{"formula": "KSn2AsBr2(11-20) slab", "sg": "#187", "case": "t_film = 8.3 Å", "xc": "DFT (PBEsol)", "theoretical band gap [eV]": 0.50}
{"formula": "corundum-type Ga2O3", "xc": "HSE06@PBE", "theoretical band gap [eV]": 3.97, "measured": "band gap = 5.1 eV (α, corundum)"}
{"formula": "CuInAl(110) slab", "sg": "#69", "case": "t_film = 4.4 Å", "xc": "DFT (PBEsol)", "theoretical band gap [eV]": 0.00}
{"formula": "TiRe(010) slab", "sg": "#65", "case": "t_film = 18.2 Å", "xc": "DFT (PBE)", "theoretical band gap [eV]": 0.00}
{"formula": "CdCl2", "sg": "#166", "case": "2D sheet, 4-layer slab", "xc": "HSE06@PBE", "theoretical band gap [eV]": 4.89, "measured": "bulk CdCl2 (R-3m): band gap = 6.4 eV (single crystal, near-normal-incidence reflectance)"}
{"formula": "LiAlS2", "sg": "#156", "xc": "HSE06@PBE", "theoretical band gap [eV]": 2.63}
{"formula": "Co2Ag2SiGe3", "sg": "#6", "xc": "LDA (VWN)", "theoretical band gap [eV]": 0.00}
{"formula": "MgTe", "case": "(11-20)-oriented film, approximately 9 Å thick, with Se on the outermost Te sites", "xc": "DFT (PBEsol)", "theoretical band gap [eV]": 2.65}
{"formula": "Hf2TiS6", "sg": "#12", "xc": "GLLB-SC", "theoretical band gap [eV]": 1.21}
{"formula": "alpha-CdSO4", "sg": "Pmn21", "xc": "PBE+D3(BJ)", "theoretical band gap [eV]": 3.00}
{"formula": "Sb2S3", "sg": "Pnma", "xc": "HSE06@PBE", "theoretical band gap [eV]": 1.72, "measured": "band gap = 1.7 eV (0 K)"}
{"formula": "IrRhAl2", "sg": "#123", "xc": "DFT-LDA", "theoretical band gap [eV]": 0.00}
{"formula": "InTe", "sg": "C2/m", "case": "(110) surface, 16.6 Å film", "xc": "HSE06 hybrid DFT", "theoretical band gap [eV]": 0.54, "measured": "bulk InTe (I4/mcm): band gap = 0.22 eV (polycrystal, optical absorption)"}
{"formula": "CuSn3O4", "sg": "I4mm", "case": "sheet, 1 layer", "xc": "rev-vdW-DF2", "theoretical band gap [eV]": 0.00}
{"formula": "NiCu", "sg": "P-6m2", "case": "(11-20) surface, 4.9 Å film", "xc": "DFT-LDA", "theoretical band gap [eV]": 0.00}
{"formula": "B2AsSb", "sg": "#160", "xc": "HSE06 hybrid DFT", "theoretical band gap [eV]": 1.29}
{"formula": "Si4Ge3C", "sg": "P-43m", "xc": "r2SCAN meta-GGA", "theoretical band gap [eV]": 0.00}
{"formula": "Hf3ZrTe3S2Se3", "sg": "#8", "xc": "DFT (PBE)", "theoretical band gap [eV]": 0.00}
{"formula": "In2GeSiO7", "sg": "#8", "xc": "HSE06 hybrid DFT", "theoretical band gap [eV]": 4.29}
{"formula": "2H-InAs", "xc": "HSE06 hybrid DFT", "theoretical band gap [eV]": 0.22, "measured": "InAs (wurtzite, P63mc): band gap = 0.44 eV (nanostructure, 300 K, polarized photocurrent spectroscopy)"}
{"formula": "Mg2AsCl", "sg": "R3m", "case": "(11-20) surface, 8.7 Å film", "xc": "HSE06 hybrid DFT", "theoretical band gap [eV]": 1.62}
{"formula": "scheelite ThGeO4(001) slab", "case": "t_film = 11.5 Å", "xc": "HSE06 hybrid DFT", "theoretical band gap [eV]": 5.60}
{"formula": "GeSi2N4(010) slab", "sg": "#11", "case": "t_film = 4.4 Å", "xc": "PBE0@PBE", "theoretical band gap [eV]": 2.67}
{"formula": "Re3S4Cl", "sg": "P-1", "xc": "HSE06@PBE", "theoretical band gap [eV]": 1.92}
{"formula": "SnCSi(11-20) slab", "sg": "#156", "case": "t_film = 7.3 Å", "xc": "HSE06 hybrid DFT", "remark": "doubtful: the step to a band edge, which was taken from another method's bands, may not hold here", "theoretical band gap [eV]": 0.70}
{"formula": "Ga5P2As3", "sg": "Imm2", "xc": "HSE06@PBE", "theoretical band gap [eV]": 1.72, "measured": "GaAs0.6P0.4 (alloy, F-43m): band gap = 1.91 eV (300 K)"}
{"formula": "Se", "sg": "#221", "xc": "PBE+D3", "theoretical band gap [eV]": 0.00, "measured": "Se (hexagonal, P3121): band gap = 1.74 eV (300 K, direct)"}
{"formula": "B2 MnV(110) slab", "case": "t_film = 12.1 Å", "xc": "DFT (PBEsol)", "remark": "doubtful", "theoretical band gap [eV]": 0.00}
{"formula": "dyscrasite (Ag3Sb)", "sg": "#25", "xc": "DFT (PBEsol)", "theoretical band gap [eV]": 0.00, "measured": "Ag3Sb (phase not stated): band gap = 0 eV (metallic, no gap)"}
{"formula": "CSi3", "sg": "P3m1", "case": "(11-20) surface, 10.1 Å film", "xc": "DFT-LDA", "theoretical band gap [eV]": 0.00}
{"formula": "WN", "sg": "#186", "xc": "r2SCAN+SOC", "theoretical band gap [eV]": 0.00}
{"formula": "Hf4ZrSe10", "sg": "#12", "xc": "r2SCAN+D3(BJ)", "theoretical band gap [eV]": 0.74}